Cd3ZnS2Te2 (Pmm2)
functional: PET-MAD-S 1.6 (machine-learned potential)
V/N: 28.3 Å³ per atom

InSb-I
functional: WC
V/N: 34.6 Å³ per atom
experiment: volume 33.98 Å³/atom (diffraction)

In2GaNSb2 (#156), (11-20) biaxial strain, ε = -1.5%
functional: DFT (LDA)
V/N: 24.7 Å³ per atom

NaMg3ZnPAs2 (Pmm2)
functional: vdW-DF3-opt1
V/N: 22.0 Å³ per atom

Ta2Nb4MoW5 (#8)
functional: DFT-PBEsol
V/N: 16.4 Å³ per atom

HfZrVNi (#99)
functional: BEEF-vdW
remark: doubtful
V/N: 17.2 Å³ per atom

CsRbAsBr5 (#44)
functional: PET-OMat-S (machine-learned potential)
V/N: 41.3 Å³ per atom

AcAg2BS4 (#23)
functional: hybrid DFT (HSE06)
remark: doubtful
V/N: 20.1 Å³ per atom

ZrNiSb (#186)
functional: PET-OMat-S (machine-learned potential)
V/N: 18.4 Å³ per atom

TlSe-type In0.5Ga0.5Se
functional: PET-OMAD-S (machine-learned potential)
V/N: 24.7 Å³ per atom

Ti4S7O (#1)
functional: DFT-PBEsol
V/N: 18.9 Å³ per atom

BaSrAl2Ga2O8 (#147), (0001) biaxial strain, ε = +0.5%
functional: PET-MAD-S 1.6 (machine-learned potential)
V/N: 14.1 Å³ per atom

K2HOCl (P21/m)
functional: MACE-MPA-0 (machine-learned potential)
V/N: 22.0 Å³ per atom

ZrGeSb (#129), -1% [001] uniaxial strain
functional: OFR2
V/N: 20.6 Å³ per atom

ScGa2 (#63)
functional: DFT-PBEsol
V/N: 17.8 Å³ per atom
experiment: ScGa2 (Imma): volume 18.06 Å³/atom (diffraction)

HfNbMo2 (#6)
functional: PET-OMat-S (machine-learned potential)
V/N: 17.6 Å³ per atom